Calculated properties

Crystal; Space group; System; Theory; Remark; Result; measured
Zn2AuBaSi; I4mm; -; r2SCAN; -; formation enthalpy -0.45 eV per atom; -
δ-Ni2Al3; -; -; r2SCAN; -; density of states within about 0.4 eV of the Fermi energy 0.274 states/eV per atom; -
(010)-oriented Y6PSe3S2 surface; C2/m; 11.8 Å film; HSE06; -; electron work function 2.42 eV; -
La4PoTe3; Pm-3m; -; v2-sregTM; -; density of states within about 0.4 eV of the Fermi energy 0.702 states/eV per atom; -
Fe7PtNi6; P4/mmm; Mn substituting for Fe (site 1 of 4), 7.14% Mn; PBEsol; -; "density of states within about 0.4 eV of the Fermi energy 0.895 states/eV per atom; degree of spin polarisation around E_F -23.02 %; total spin moment m_s of the cell 44.78 Bohr magnetons; highest spin magnetic moment among all atomic sites 2.689 Bohr magnetons"; -
Lu2ZrTiO7; Imma; -; optB88-vdW; -; hole effective mass (harmonic mean over directions) 1.148 mₑ; -
cubic trivanadium silicide; -; lead substitutional on silicon, 12.5% Pb; HSE06; -; density of states within about 0.4 eV of the Fermi energy 0.671 states/eV per atom; -
BaSF; C2/m; -; PBEsol; -; mean atomic volume 21.9 Å3/atom; volume 22.68 Å³/atom (293 K, diffraction)
TaS2H; R3m; two-dimensional structure, 4 layers; LDA; doubtful; ionization energy 6.40 eV; -
ZnPtCoMn; F-43m; neutral cobalt-site vacancy, 32-atom cell, from the pure elements; PBEsol; -; defect formation energy 0.82 eV; -
β-zirconium molybdate; -; scandium substitutional on zirconium, 1 in 4; PBEsol; -; "total spin moment m_s of the cell 0.988 Bohr magnetons; highest spin magnetic moment among all atomic sites 0.095 Bohr magnetons"; -
HgCd3S2Se2; R3m; -; PBEsol; without LO-TO splitting; ω_max(Γ) 284 cm-1; -